formula	symmetry	case	theory	remark	result	measured
CuSn4As3	P-6m2	in the unit cell of CuCd4As3	PBE+D3	-	electronic DOS in a window of about ±0.2 eV centered on the Fermi energy 0.505 states/eV per atom	-
WAs2	C2/m	biaxially strained by -2.4% in the (010) plane	DFT-PBE	-	electronic DOS in a window of about ±0.2 eV centered on the Fermi energy 0.416 states/eV per atom; total energy per atom referenced to zero strain 21.03 meV atom⁻¹; mean in-plane normal stress in the tension-positive convention -8.160 GPa	-
NbMoN2	P-3m1	-	DFT-PBE	-	electronic DOS in a window of about ±0.2 eV centered on the Fermi energy 0.386 states/eV per atom; mean Fermi speed 6.126 10⁵ m/s	-
LaAuIn	P-62m	-	r²SCAN+SOC	-	electronic DOS in a window of about ±0.2 eV centered on the Fermi energy 0.435 states/eV per atom	-
C16 Zr2Ni	I4/mcm	-	DFT-r2SCAN	-	electronic DOS in a window of about ±0.2 eV centered on the Fermi energy 0.933 states/eV per atom	-
Be	P63/mmc	-	DFT-r2SCAN	-	electronic DOS in a window of about ±0.2 eV centered on the Fermi energy 0.064 states/eV per atom; polycrystalline shear modulus in the Voigt-Reuss-Hill approximation 164.2 GPa; Young's modulus (Voigt–Reuss–Hill average) 342.2 GPa; c11 318.3 GPa; c12 30.97 GPa; c13 6.99 GPa	shear modulus = 150 GPa (polycrystal), Young's modulus = 303 GPa (fiber), C11 = 292.3 GPa (hcp, single crystal), C12 = 26.7 GPa (hcp, single crystal), C13 = 14 GPa (single crystal, 298 K, adiabatic)
ZrAs	Fm-3m	(001) biaxial strain, ε_∥ = +1.5%, ε_⊥ = 0	PW91	-	electronic DOS in a window of about ±0.2 eV centered on the Fermi energy 0.544 states/eV per atom; mean Fermi speed 6.864 10⁵ m/s	-
AlB2-type CaSi2	P6/mmm	-	LAK	-	electronic DOS in a window of about ±0.2 eV centered on the Fermi energy 0.461 states/eV per atom; mean Fermi speed 7.173 10⁵ m/s; energy relative to the R-3m phase 145.7 meV atom⁻¹	-
SnGeSe4	P-3m1	+2.4% uniaxial strain along [0001]	DFT (LDA)	-	electronic DOS in a window of about ±0.2 eV centered on the Fermi energy 0.273 states/eV per atom; total energy per atom referenced to zero strain 0.832 meV atom⁻¹; uniaxial normal stress (compression negative) 0.459 GPa	-
LaPdInGa	Cmmm	-	DFT-PBEsol	-	electronic DOS in a window of about ±0.2 eV centered on the Fermi energy 0.679 states/eV per atom	-
Fe2PtNi	Cmmm	-3% biaxial strain in the (010) plane	DFT-r2SCAN	-	electronic DOS in a window of about ±0.2 eV centered on the Fermi energy 0.517 states/eV per atom; electron spin polarization in an energy window around E_F -48.05 %; maximum local spin moment 2.921 Bohr magnetons	-
Ti2ZnSn	Pmmm	under an applied pressure of 4.5 GPa	DFT-PBEsol	-	electronic DOS in a window of about ±0.2 eV centered on the Fermi energy 0.733 states/eV per atom; mean Fermi speed 3.313 10⁵ m/s	-
TaSnS2	P63/mmc	-	PW91	-	electronic DOS in a window of about ±0.2 eV centered on the Fermi energy 0.337 states/eV per atom	-
L12 ScPt3	-	-	DFT (LDA)	-	electronic DOS in a window of about ±0.2 eV centered on the Fermi energy 0.653 states/eV per atom; polycrystalline shear modulus in the Voigt-Reuss-Hill approximation 113.9 GPa; Young's modulus (Voigt–Reuss–Hill average) 296.2 GPa; c11 354.7 GPa; c12 193.6 GPa; c44 143.6 GPa	-
rock salt YSb	Fm-3m	in the unit cell of YBi	AM05	-	electronic DOS in a window of about ±0.2 eV centered on the Fermi energy 0.146 states/eV per atom; polycrystalline shear modulus in the Voigt-Reuss-Hill approximation 34.03 GPa; Young's modulus (Voigt–Reuss–Hill average) 83.84 GPa; c11 126.3 GPa; c12 15.05 GPa; c44 24.21 GPa	-
Ag	-	-	DFT-PBE	-	electronic DOS in a window of about ±0.2 eV centered on the Fermi energy 0.274 states/eV per atom; mean Fermi speed 13.96 10⁵ m/s; polycrystalline shear modulus in the Voigt-Reuss-Hill approximation 27.53 GPa; Young's modulus (Voigt–Reuss–Hill average) 75.04 GPa; c11 110.9 GPa; c12 81.19 GPa	shear modulus = 30.3 GPa (fcc), Young's modulus = 76 GPa (fcc, annealed), C11 = 124 GPa (single crystal, 300 K), C12 = 93.4 GPa (single crystal, 293 K)
ordered Sn0.3Si0.7	R3m	biaxially strained by +0.75% in the (0001) plane	DFT-PBEsol	-	electronic DOS in a window of about ±0.2 eV centered on the Fermi energy 0.057 states/eV per atom; total energy per atom referenced to zero strain 1.207 meV atom⁻¹; mean in-plane normal stress in the tension-positive convention 1.126 GPa	-
TiC	Fm-3m	in the unit cell of TiN	DFT-PBEsol	-	electronic DOS in a window of about ±0.2 eV centered on the Fermi energy 0.143 states/eV per atom; polycrystalline shear modulus in the Voigt-Reuss-Hill approximation 219.0 GPa; Young's modulus (Voigt–Reuss–Hill average) 541.2 GPa; c11 719.1 GPa; c12 152.2 GPa; c44 184.1 GPa	unstrained TiC (Fm-3m): C11 = 513 GPa (single crystal, 298 K), C12 = 113 GPa, C44 = 175 GPa; unstrained TiC (face centered cubic, Fm-3m): shear modulus = 186 GPa; unstrained TiC (fcc, Fm-3m): Young's modulus = 451 GPa
Fe6CoNi	Amm2	biaxially strained by -0.5% in the (001) plane	DFT-PBEsol	-	electronic DOS in a window of about ±0.2 eV centered on the Fermi energy 1.044 states/eV per atom; electron spin polarization in an energy window around E_F -29.01 %; maximum local spin moment 2.466 Bohr magnetons; total energy per atom referenced to zero strain 0.739 meV atom⁻¹; mean in-plane normal stress in the tension-positive convention -1.861 GPa	-
VSe2	-	freestanding sheet, uniaxial Δa/a_0 = +3% at fixed transverse dimensions, with a the shortest lattice vector	DFT-PBEsol	-	electronic DOS in a window of about ±0.2 eV centered on the Fermi energy 0.513 states/eV per atom; electron spin polarization in an energy window around E_F -4.46 %; maximum local spin moment 0.767 Bohr magnetons; total energy per atom referenced to zero strain 5.556 meV atom⁻¹; 2D uniaxial stress σ (positive in tension) 2.096 N/m	-
HfPdNi2Ge2	P4mm	+2.4% shear strain between [100] and [001]	DFT-PBE	-	electronic DOS in a window of about ±0.2 eV centered on the Fermi energy 0.988 states/eV per atom	-
ordered Sr0.5Ba0.5PbS3	I-42m	under an applied pressure of 2 GPa	DFT-r2SCAN	doubtful	electronic DOS in a window of about ±0.2 eV centered on the Fermi energy 0.064 states/eV per atom	-
Ni3Cu3Sn2	Pm	-	DFT (LDA)	-	electronic DOS in a window of about ±0.2 eV centered on the Fermi energy 0.486 states/eV per atom	-
RhCoAl2	P4/mmm	-	DFT (LDA)	-	electronic DOS in a window of about ±0.2 eV centered on the Fermi energy 0.389 states/eV per atom; mean Fermi speed 3.699 10⁵ m/s	-
Mn6AlSi	Pm-3	on the lattice of Mo6AlSi	DFT (LDA)	-	electronic DOS in a window of about ±0.2 eV centered on the Fermi energy 1.865 states/eV per atom; electron spin polarization in an energy window around E_F -11.51 %; maximum local spin moment 2.708 Bohr magnetons	-
TiSeTe	-	sheet	DFT-PBEsol	-	electronic DOS in a window of about ±0.2 eV centered on the Fermi energy 0.458 states/eV per atom	-
BaIrO3	Pm-3m	-	DFT-PBEsol	-	electronic DOS in a window of about ±0.2 eV centered on the Fermi energy 0.822 states/eV per atom; polycrystalline shear modulus in the Voigt-Reuss-Hill approximation 68.73 GPa; Young's modulus (Voigt–Reuss–Hill average) 183.4 GPa; c11 261.7 GPa; c12 145.3 GPa; c44 76.83 GPa	-
Mn3Sn	I4/mmm	biaxially strained by +2.4% in the (001) plane	DFT-PBE	-	electronic DOS in a window of about ±0.2 eV centered on the Fermi energy 0.617 states/eV per atom; mean Fermi speed 2.674 10⁵ m/s; electron spin polarization in an energy window around E_F -65.15 %; maximum local spin moment 3.193 Bohr magnetons	unstrained Mn3Sn (P63/mmc): ordered moment = 2.54 μB (single crystal, for Mn, single-crystal neutron diffraction at 300 K)
MoReSe4	P-6m2	under an applied pressure of 4.5 GPa	DFT-r2SCAN	-	electronic DOS in a window of about ±0.2 eV centered on the Fermi energy 0.452 states/eV per atom	-
WVS3Se	P3m1	biaxially strained by +1.6% in the (0001) plane	vdW-DF-cx	-	electronic DOS in a window of about ±0.2 eV centered on the Fermi energy 0.299 states/eV per atom; electron spin polarization in an energy window around E_F -36.85 %; maximum local spin moment 0.753 Bohr magnetons	-
ordered Ga0.5Al0.5As0.5P1.5	P3m1	-	WC	-	electronic DOS in a window of about ±0.2 eV centered on the Fermi energy 0.167 states/eV per atom	-
HgGaSn2O6	R3	-	PBE+U	-	electronic DOS in a window of about ±0.2 eV centered on the Fermi energy 0.109 states/eV per atom	-